DFT results

| crystal | symmetry | case | measured | method | remark | result |
|---|---|---|---|---|---|---|
| CoFe₂MnPt₂ | P4/mmm | - | - | PET-OMat-S (machine-learned potential) | - | B_0 181 GPa |
| In5P2As2Sb | C2 | - | - | HSE06 hybrid DFT | - | calculated electronic band gap 0.65 eV |
| CrAl3 | I4/mmm | +1% uniaxial strain along [001] | - | r2SCAN meta-GGA | not the ground state | electronic density of states near the Fermi level (within about 0.2 eV) 0.313 states/eV per atom; spin polarization P close to the Fermi level -14.55 %; largest atomic spin magnetic moment 2.842 μ_B |
| B₂BaGa₂O₇ | R32 | - | - | HSE06 hybrid DFT | - | calculated electronic band gap 5.74 eV |
| Cd₂HgMgS₄ | I4̄2m | +0.8% axial strain in the [100] direction | - | vdW-DF3-opt2 | - | conduction-band effective mass 0.13 m₀ |
| Mg₂S₃TeZn₂ | Cm | - | - | rMS-RPBEl | - | conduction-band effective mass 0.20 m₀ |
| Mg₂N₃Ta | C2/c | +0.75% axial strain in the [010] direction | - | HSE06 hybrid DFT | - | calculated lowest direct bandgap 3.451 eV; directional harmonic mean hole mass ⟨1/m_h*⟩⁻¹ 0.589 m₀; elastic strain energy 0.239 meV atom⁻¹; applied uniaxial stress (σ > 0 for tension) 0.906 GPa |
| Mg₂NbSb₃ | Cmcm | - | - | SevenNet-l3i5 (machine-learned potential) | - | mean atomic volume 24.2 Å³ per atom |
| Cl₄Cs₂F₂Mn | I4/mmm | - | - | HSE06 hybrid DFT | - | magnetic moment per atom 0.33 μB per atom |
| O₃SrZr | Cmcm | 5 GPa | - | r2SCAN meta-GGA | - | conduction-band effective mass 0.62 m₀ |
| 9R-SZn | - | - | SZn (phase not stated): hole mass 0.58 m_e; SZn (sphalerite, F-43m): band gap 3.8 eV (p-type) | HISS | - | calculated lowest direct bandgap 3.975 eV; directional harmonic mean hole mass ⟨1/m_h*⟩⁻¹ 0.442 m₀ |
| AgAu2Pb | Cmc21 | on the lattice of AgAu2Sn | - | HSE06 hybrid DFT | doubtful | electronic density of states near the Fermi level (within about 0.2 eV) 0.269 states/eV per atom |
| Ge₂Mo₂Ti | P4/mbm | - | - | r2SCAN meta-GGA | - | formation energy from the elements -0.21 eV/atom |
| Sc2Ir4SnGe | P4/nmm | - | - | HSE06 hybrid DFT | - | calculated electronic band gap 0.00 eV |
| BiHgSn | I4mm | cell parameters taken from InSnBi | - | HSE06 hybrid DFT | - | electronic density of states near the Fermi level (within about 0.2 eV) 0.450 states/eV per atom; mean Fermi velocity ⟨v_F⟩ 11.67 10⁵ m/s |
| As₄CSi₂ | Aea2 | - | - | DFT (PBEsol) | - | mean atomic volume 23.0 Å³ per atom |
| Ni₃Pd | I4/mmm | - | - | r2SCAN meta-GGA | - | mean atomic volume 11.7 Å³ per atom |
| AgHgPS4 | I-4 | on the lattice of NaHgPS4 | unstrained AgHgPS4 (Pc): band gap 2.63 eV (optical band gap) | DFT (PBEsol) | - | calculated lowest direct bandgap 1.351 eV |
| AlCu₂Ti | P4/mmm | - | - | HSE06 hybrid DFT | - | electronic density of states near the Fermi level (within about 0.2 eV) 0.377 states/eV per atom; spin polarization P close to the Fermi level 3.92 %; largest atomic spin magnetic moment 0.860 μ_B |
| BeGe₂N₄Zn | Aem2 | - | - | DFT (PBEsol) | doubtful: it relaxed to a cell whose proportions differ from the given one's by over 8% | mean atomic volume 10.4 Å³ per atom |
| AlNNb₂ | P6₃/mmc | - | - | DFT (PBEsol) | - | mean atomic volume 13.7 Å³ per atom |
| TiW2Mo4Al | R3m | +2% uniaxial strain along [0001] | - | PET-OMat-S (machine-learned potential) | - | elastic strain energy 4.307 meV atom⁻¹; applied uniaxial stress (σ > 0 for tension) 4.287 GPa |
| Ag₅Au₂ | I4/mmm | -1% (100) biaxial strain | - | DFT (PBEsol) | - | elastic strain energy 2.304 meV atom⁻¹; mean in-plane stress (negative in compression) -2.241 GPa |
| Ag₃ClI₂ | Imm2 | - | - | DFT-LDA | doubtful: it includes the strain energy of another functional's geometry | formation energy from the elements -0.42 eV/atom |